First-principles data

optB88-vdW run on TaSnSe2S2 (Pm), sheet, 1 layer (remark: doubtful: it includes the strain energy of another functional's geometry) finished: formation energy = -0.59 eV per atom
PBE+D3(BJ) run on SnPt₄Se₁₀ (C2/m), free-standing 2D crystal, 1 layer finished: formation energy = -0.24 eV per atom
PET-OMat-S (machine-learned potential) run on Ta3Ge4Si2 (C2) finished: formation energy = -0.29 eV per atom
r²SCAN+D3(BJ) run on Ba₄BiP (Cmcm) (remark: doubtful: it includes the strain energy of another functional's geometry) finished: formation energy = -0.91 eV per atom
r2SCAN meta-GGA run on HfTaC2 (R-3m) (remark: doubtful: it includes the strain energy of another functional's geometry) finished: formation energy = -0.98 eV per atom
MS2 run on HfSnS₂Se₂ (P2/m) (remark: doubtful: it includes the strain energy of another functional's geometry) finished: formation energy = -0.89 eV per atom
MACE-MPA-0 (machine-learned potential) run on LiHg₃ (P6₃/mmc) finished: formation energy = -0.19 eV per atom [observed: formation enthalpy = -112.1 kJ/mol, or -0.2905 eV/atom (291 K, thermochemical data quoted from Bichowsky and Rossini)]
rVV10 run on Pb₂Sn₂S₃Se₃ (C2/m) (remark: doubtful: it includes the strain energy of another functional's geometry) finished: formation energy = -0.37 eV per atom